DFT results

crystal  space group  system  theory  remark  result  observed
O2 Se1 Sr1 Zr1  P4mm, No. 99  -  PBE0-1/3  -  computed bandgap energy 4.60 eV  -
InBiSe  P21/m  -  HSE06+D3(BJ)  -  lowest q = 0 optical phonon frequency ν_opt (minus sign if imaginary) 33.23 cm-1  -
PbHgZn2S4  R3m  -  r2SCAN+rVV10  -  computed bandgap energy 0.76 eV  -
barium rhodium silicide (BaRhSi3)  I4mm, No. 107  -  SevenNet-0 (machine-learned potential)  -  E_f -0.59 eV/atom  -
O8 Sb1 V2 Y1  P2, No. 3  -  DFT (LDA)  -  atomic volume 13.8 A^3/atom  -
Ba3 O2 P2 Te6  P-3m1, No. 164  -  DFT (PBEsol)  -  E_f -1.19 eV/atom  -
LaInF6  R-3  -  DFT (PBEsol)  without LO-TO splitting  highest optical phonon frequency at Γ 578 cm-1  -
germanium(II) selenide  P-1, No. 2  -  HSE06+D3(BJ)  -  density of states within about 0.4 eV of the Fermi energy 0.065 states/eV per atom  -
Ti3Zn2Ga  Cmmm  -  DFT (r2SCAN)  -  lattice constant a 4.005 Å; cell parameter along the b axis 12.02 Å; lattice parameter c 3.806 Å; crystallographic density D_x 6.237 g/cm³; mean nearest-neighbor separation 2.753 Å  -
hafnium zirconium boride (Hf3ZrB4)  Cm, No. 8  -  r2SCAN+SOC  doubtful: it includes the strain energy of another functional's geometry  E_f -0.77 eV/atom  -
Cl2 Hg2 P1  C2/m, No. 12  -  MACE-MPA-0 (machine-learned potential)  -  E_f -0.50 eV/atom  -
potassium indium fluoride (K2InF5)  P4/mmm, No. 123  -  hybrid DFT (HSE06)  -  E_f -2.75 eV/atom  -
InAsS4  I-4  -  hybrid DFT (HSE06)  -  average electron effective mass 0.83 mₑ  -
Ba1 Ca1 Ni2 Sb4 V2  C222, No. 21  -  PET-OMat-S (machine-learned potential)  -  VRH shear modulus G 18.03 GPa; polycrystalline Young's modulus (Hill) 48.36 GPa; frequency of the highest optical mode at Γ in the computed cell 267.1 cm-1; mixing energy relative to BaVNiSb2 and CaVNiSb2 in the I-4m2 structure 15.72 meV atom⁻¹; ν_VRH 0.341; v_L (polycrystal) 3.479 km/s  -
cesium gold iodide (Cs3AuI2)  I4/mmm, No. 139  -  hybrid DFT (HSE06)  -  Debye temperature (elastic) 86.59 K  -
Al3 As2 P1  P3m1, No. 156  -  AM05  -  hole effective mass (harmonic mean over directions) 0.343 mₑ  -
indium nickel fluoride (InNiF6)  R-3, No. 148  ε_[0001] = +1.5%, uniaxial  r2SCAN+rVV10  -  computed bandgap energy 0.86 eV  -
RbLiCdS2  P3m1  -  DFT (PBEsol)  -  hole effective mass (harmonic mean over directions) 0.646 mₑ; VRH shear modulus G 20.20 GPa; polycrystalline Young's modulus (Hill) 51.05 GPa; elastic stiffness coefficient c11 63.86 GPa; elastic stiffness coefficient c12 24.38 GPa  -
Al-Zn compound AlZn3  R-3m, No. 166  ε_biax = +3% in the (0001) plane  r2SCAN-L  doubtful: the k-mesh, or the interpolation on it, may be too coarse  energy relative to the unstrained structure 4.672 meV atom⁻¹; ⟨σ_∥⟩ (tension positive) 0.299 GPa  -
InGa2AlSb4  Cm  -  DFT (PBEsol)  -  K_0 50 GPa  -
SrSiF6  Fm-3m  on the lattice of SrTiF6  hybrid DFT (HSE06)  -  computed bandgap energy 8.69 eV  -
strontium magnesium telluride (SrMgTe2)  R-3m, No. 166  -  DFT (PBEsol)  -  static dielectric constant κ 15.5  -
calcium lanthanum gallium silicide (CaLaGaSi)  Amm2, No. 38  -  DFT (PBEsol)  -  density of states within about 0.2 eV of the Fermi energy 0.481 states/eV per atom; mean carrier speed at the Fermi energy 3.027 10⁵ m/s; VRH shear modulus G 35.62 GPa; polycrystalline Young's modulus (Hill) 88.51 GPa; direction-averaged Drude plasma frequency 2.221 eV; product of resistivity and electron mean free path, averaged over directions 34.45 10⁻¹⁶ Ω m²  -
In1 Sb1 Te3  Cmc21, No. 36  -  r2SCAN+D3(BJ)  -  crystallographic density D_x 6.318 g/cm³; mean nearest-neighbor separation 2.938 Å; lattice constant a 4.261 Å; cell parameter along the b axis 21.11 Å; lattice parameter c 7.238 Å; average distance from the Te site to its first coordination shell 3.043 Å  -
Ba2PtO4  Cmmm  -  DFT (PBEsol)  -  lowest q = 0 optical phonon frequency ν_opt (minus sign if imaginary) 64.07 cm-1  -
V-Ir-Rh compound VIr2Rh  P4/mmm, No. 123  ε_biax = -1% in the (110) plane  DFT (PBEsol)  -  density of states within about 0.2 eV of the Fermi energy 0.528 states/eV per atom; mean carrier speed at the Fermi energy 4.949 10⁵ m/s; energy relative to the unstrained structure 6.316 meV atom⁻¹; ⟨σ_∥⟩ (tension positive) -7.626 GPa  -
S1 Se1 Tl1 Y1  P-6m2, No. 187  ε_[0001] = -2.4%, uniaxial  DFT (PBEsol)  -  atomic volume 26.1 A^3/atom  -
dititanium carbide  P-3m1, No. 164  -  optB88-vdW  -  density of states within about 0.4 eV of the Fermi energy 0.905 states/eV per atom  -
ScZr3Ga2  P-4m2  -  AM05  -  E_f -0.41 eV/atom  -
PtPdCu6  P4/mmm  -  AM05  -  density of states within about 0.2 eV of the Fermi energy 0.413 states/eV per atom  -
ZnPbF6  R-3  +3% uniaxial strain along [1-100], other dimensions held  DFT (PBEsol)  without LO-TO splitting  highest optical phonon frequency at Γ 521 cm-1  -
ZrS2  R-3m  +1% biaxial strain in the (0001) plane, other dimensions held  PET-OMAD-S+D3(BJ) (machine-learned potential)  without LO-TO splitting  highest optical phonon frequency at Γ 347 cm-1  unstrained ZrS2 (1T trigonal (phase I), P-3m1): highest zone-centre phonon = 332.7 cm⁻¹ (powder, Raman scattering)